Computed values

With EAM (force field), we obtain for B19 PtTi a volume of 16.2 Å³ per atom. Experimentally, PtTi (Pm-3m) has a volume of 16.26 Å³/atom (diffraction). With PBEsol, we obtain for the In<sub>2</sub>O<sub>3</sub> (110) surface in C2/m (6.4 Å film) a surface energy of 0.90 J/m². With LDA, we obtain for Li on the Au site (Li<sub>Au</sub>) in AuCu<sub>2</sub>Ni in P2/m (12.5% Li) a density of states within about 0.4 eV of the Fermi level of 0.586 states/eV per atom. Calculations on Co3Au in Pm-3m with PBEsol yield a formation energy of 0.16 eV per atom.